1. Gd2O3 (space group Ia-3): AM05 net magnetic moment μ 0.00 μB per atom
2. InP₂Se₆Tl (space group No. 2), after r2SCAN+rVV10 structural relaxation: G₀W₀@PBE calculated VBM–CBM gap 2.30 eV
3. B2 ScIr (space group Pm-3m): DFT-r2SCAN net magnetic moment μ 0.00 μB per atom
4. SSiZr (space group No. 129): LAK (remark: without LO-TO splitting) highest Γ-point phonon frequency 344 cm-1; vs experiment: highest zone-centre phonon = 347 cm⁻¹ (tetragonal PbFCl-type, single crystal, 300 K, Raman spectroscopy)
5. Na₂O₁₂Se₄Zn₃ (space group No. 15): revPBE heat of formation -1.09 eV atom⁻¹
6. NbSbO4 (space group Pna21): r²SCANh calculated smallest direct gap 3.80 eV; vs experiment: band gap = 3.1 eV (powder, diffuse reflectance)
7. rock-salt MgS (space group No. 225): OFR2 elastic modulus C33 160 GPa, elastic modulus C44 57.6 GPa, elastic modulus C66 57.6 GPa
8. B1 CTh: revPBE a 5.369 Å; vs experiment: a = 5.346 Å (fcc)
9. InNaSe₂ (space group No. 166): DFT-PBE volume 24.9 Å³ per atom; vs experiment: volume = 23.79 Å³/atom (diffraction)
10. O₅S₂Sm₂Ti₂ (space group No. 139), using the r²SCAN-relaxed structure: DD-r²SCANH (remark: 4f levels left out) calculated smallest direct gap 2.27 eV; vs experiment: band gap = 2.13 eV
11. D-type Er₂S₃, using the r²SCAN-relaxed structure: r²SCAN with independent particles and HSE06's gap, where absorption reaches 1 per μm (remark: 4f levels left out) calculated optical band gap 3.08 eV; vs experiment: band gap = 2.58 eV (monoclinic, single crystal)
12. CuSiO3·H2O (space group R-3): rev-vdW-DF2 volume 10.1 Å³ per atom; vs experiment: volume = 9.92 Å³/atom (diffraction)
13. LiCu3TiS4 (space group P-43m): PBE+D3 calculated VBM–CBM gap 1.54 eV; vs experiment: band gap = 2.23 eV (powder, diffuse reflectance)
14. B₁₀Ba₂O₁₇ (space group No. 2): DFT-HSE06 (remark: it relaxed far from the starting structure) volume 11.0 Å³ per atom; vs experiment: volume = 10.64 Å³/atom (296 K, diffraction)
15. m-O₂Zr: HSEsol elastic modulus C33 268 GPa, elastic modulus C44 96.9 GPa, elastic modulus C66 141 GPa
16. Ba5In4Te4S7 (space group Imm2): optB88-vdW heat of formation -1.41 eV atom⁻¹
17. GaPd₂ (space group No. 62): vdW-DF2 heat of formation -0.47 eV atom⁻¹; vs experiment: formation enthalpy = -193.2 kJ/mol (powder, direct synthesis calorimetry)
18. Co3O4 (space group Fd-3m): PBE+D3 (remark: D3 may have made this false; in its own antiferromagnetic order) net magnetic moment μ 0.00 μB per atom
19. cubic Cl₃CsPb (space group No. 221): r²SCANh volume 36.5 Å³ per atom; vs experiment: volume = 35.22 Å³/atom (diffraction)
20. witherite (BaCO₃) (space group No. 62): LAK a 6.450 Å, unit cell dimension b 5.358 Å, c 8.977 Å; vs experiment: a = 6.434, b = 5.316, c = 8.906 Å (diffraction, on the paper's own axes)
21. L12 Fe₃Pt: r²SCAN+D3 spin moment per Fe atom 3.09 μB, spin moment per Pt atom 0.39 μB; vs experiment: ordered moment = 2.7 μB (for Fe), ordered moment = 0.5 μB (ordered fcc, for Pt)
22. C₂Gd (space group No. 139): rVV10 spin moment per Gd atom 6.81 μB
23. CeNaP₂Se₆ (space group No. 14): optB86b-vdW spin moment per Ce atom 0.99 μB
24. diamond cubic Si: revPBE (remark: of the electrons alone, at long wavelengths) refractive index n 3.58, double refraction 0.000; vs experiment: refractive index = 3.44 (bulk)
25. BiITe (space group No. 156), after r2SCAN+rVV10 structural relaxation: HISS calculated VBM–CBM gap 1.86 eV; vs experiment: optical gap = 0.45 eV (295 K, indirect edge, includes participating phonon energy, absorption edge)
26. delta-CsI₃Pb: rVV10 volume 45.0 Å³ per atom; vs experiment: volume = 44.51 Å³/atom (295 K, diffraction)
27. rock-salt EuSe (space group No. 225): r²SCANh bulk modulus K 45 GPa; vs experiment: bulk modulus = 52 GPa (298 K)
28. InSb-I: vdW-DF2 elastic modulus C33 41.7 GPa, elastic modulus C44 20.6 GPa, elastic modulus C66 20.6 GPa; vs experiment: C44 = 31.32 GPa (sphalerite, single crystal, extrapolated to 0 K)
29. zircon O₄TbV: BLYP heat of formation -3.20 eV atom⁻¹
30. rock-salt IRb (space group No. 225): vdW-DF3-opt2 speed of sound for longitudinal waves 2.35 km/s, shear sound velocity 1.27 km/s, θ_D 105 K; vs experiment: longitudinal speed of sound = 2.231 km/s (NaCl structure, polycrystal, derived from elastic constants and density, VRH average), transverse speed of sound = 1.198 km/s (298 K), Debye temperature = 115 K (calorimetric, fit at T near theta/2)
31. BiMg2VO6 (space group Pnma): r²SCAN+D4 volume 13.1 Å³ per atom
32. TlAsS2 (space group P21/c): r²SCAN0 heat of formation -0.34 eV atom⁻¹